First-principles data

crystal & symmetry & case & observed & method & volume per atom [Å3/atom] \\
\hline
Y2Sc3N5 & C2/m & +1% biaxial strain in the (100) plane & - & DFT (r2SCAN) & 13.0 \\
AlGa$_{3}$P$_{4}$ & Amm2, orthorhombic & under biaxial strain of -1% in the (001) plane & - & DFT (PBE) & 20.6 \\
dicopper oxide (Cu$_{2}$O) & Cmcm, orthorhombic & - & Cu2O (Pn-3m): volume = 12.97 Å³/atom (diffraction) & DFT (r2SCAN) & 13.1 \\
AuTlGe & P63mc & - & - & PW91 & 24.1 \\
B2 cobalt aluminide & - & - & - & MACE-MPA-0 (machine-learned potential) & 11.6 \\
Al$_{3}$NPAs & P3m1, trigonal & - & - & DFT-LDA & 17.2 \\
ScPbO$_{3}$ & Pm-3m, cubic & - & - & DFT (PBEsol) & 13.7 \\
GeHf$_{3}$O$_{8}$ & P2/m, monoclinic & - & - & MACE-MPA-0 (machine-learned potential) & 12.0 \\
scandium monotelluride (ScTe) & Fm-3m, cubic & - & ScTe (P63/mmc): volume = 24.71 Å³/atom (293 K, diffraction) & DFT (PBE) & 25.6 \\
Li4MoFe3P4 & Amm2 & -3% biaxial strain in the (100) plane & - & SevenNet-l3i5 (machine-learned potential) & 13.6 \\
CuNaH$_{2}$Te$_{2}$ & Pccm, orthorhombic & - & - & DFT (PBE) & 25.4 \\
Na$_{2}$H$_{2}$OS & Pm, monoclinic & - & - & DFT (PBEsol) & 13.9 \\
ReSnS$_{4}$ & Imma, orthorhombic & - & - & MACE-MPA-0 (machine-learned potential) & 21.8 \\
1T-rhodium ditelluride & P-3m1, trigonal & under biaxial strain of -1.2% in the (0001) plane & unstrained RhTe2 (Pa-3): volume = 22.27 Å³/atom (diffraction) & PBE+rVV10L & 23.9 \\
Sc$_{2}$RbCsSe$_{4}$ & C2/m, monoclinic & - & - & SevenNet-0 (machine-learned potential) & 29.2 \\
Ga$_{2}$InBi$_{3}$N$_{6}$ & P3m1, trigonal & - & - & DFT (PBEsol) & 16.2 \\
Sn$_{2}$CuAg$_{5}$ & Pm, monoclinic & - & - & DFT (r2SCAN) & 18.1 \\
HgSTe$_{4}$ & Pmmn, orthorhombic & - & - & DFT (PBEsol) & 29.7 \\
Ni4B3 & C2/c & - & volume = 8.52 Å³/atom (diffraction) & PET-OMat-S (machine-learned potential) & 8.5 \\
TaPb$_{2}$YO$_{6}$ & Amm2, orthorhombic & under uniaxial strain of +3% in the [010] direction & - & PW91 & 16.3 \\
Sr$_{5}$Si$_{3}$ & I4/mcm, tetragonal & - & volume = 32.17 Å³/atom (298 K, diffraction) & PET-OMat-S (machine-learned potential) & 32.5 \\
V$_{2}$SrBaO$_{6}$ & P-6m2, hexagonal & ferromagnetic order & - & DFT (PBEsol) & 12.9 \\
TiHfGe$_{2}$Si$_{2}$ & F222, orthorhombic & under biaxial strain of -1.6% in the (010) plane & - & DFT (PBE) & 15.8 \\
Fe2CoPt2Cu3 & Pmm2 & - & - & EAM (force field) & 12.0 \\
NiCo$_{2}$Li$_{3}$O$_{6}$ & C2/m, monoclinic & under biaxial strain of -0.8% in the (001) plane & - & PET-OMat-S (machine-learned potential) & 8.3 \\
GST124 (GeSb$_{2}$Te$_{4}$) & R3m, rhombohedral & under biaxial strain of +3% in the (0001) plane & - & rev-vdW-DF2 & 32.0 \\
Cd$_{3}$SeTe$_{2}$ & Cm, monoclinic & under uniaxial strain of +0.5% in the [001] direction & - & MACE-MPA-0 (machine-learned potential) & 34.5 \\
GeSi$_{2}$N$_{4}$ & P2$_{1}$/m, monoclinic & - & - & PET-OMat-S (machine-learned potential) & 11.3 \\
AuNaO & Cmme, orthorhombic & - & - & revPBE & 20.0 \\
NaTl & Fd-3m & +1% biaxial strain in the (110) plane & unstrained NaTl (Fd-3m): volume = 26.19 Å³/atom (diffraction) & PET-MAD-S 1.6 (machine-learned potential) & 26.7 \\
cubic Laves phase PbAu$_{2}$ & - & under biaxial strain of -1.6% in the (001) plane & unstrained PbAu2 (Fd-3m): volume = 20.75 Å³/atom (diffraction) & EAM (force field) & 20.9 \\
Zn$_{2}$CdS$_{2}$Se & P3m1, trigonal & under biaxial strain of -2.4% in the (0001) plane & - & MACE-MPA-0+D3(BJ) (machine-learned potential) & 21.6 \\